compound, symmetry, case, method, remark, result, experimental value
monoclinic CdO2Sn, #6, -, rev-vdW-DF2, -, calculated lowest direct bandgap 1.518 eV, -
monoclinic ordered Sn0.25Ge0.75Se0.25Te0.75, #8, +2% biaxial strain in the (001) plane, B3PW91, -, calculated band gap 1.23 eV, -
TiMo3N4, P2/m, -2.4% biaxial strain in the (100) plane, r²SCAN, -, lattice constant a 5.029 Å; b lattice parameter 2.790 Å; lattice parameter c 5.487 Å; mass density 8.449 g/cm^3; ⟨d_NN⟩ 2.125 Å; minimum distance from N to its nearest neighbors 2.105 Å, -
ordered W0.5Mo0.5S2, -, two-dimensional (2D) nanosheet, PBE, -, calculated lowest direct bandgap 1.724 eV, -
indium(III) nitride (InN), -, -, PBE+D3(BJ), -, average volume per atom 15.9 Å3/atom, volume = 15.39 Å³/atom (diffraction)
gallium antimonide (GaSb), -, +3% uniaxial strain along [111], MACE-MPA-0 (machine-learned potential), -, average volume per atom 30.4 Å3/atom, -
wurtzite zinc sulphide, -, -, LDA, without LO-TO splitting, maximum zone-center phonon frequency (no LO-TO splitting) 348 cm-1, ZnS (F-43m): highest zone-centre phonon = 277 cm⁻¹ (Raman scattering at room temperature)
trigonal Fe2MnNi9, #164, -, r²SCAN, doubtful: it includes the strain energy of another functional's geometry, formation enthalpy -0.16 eV atom⁻¹, -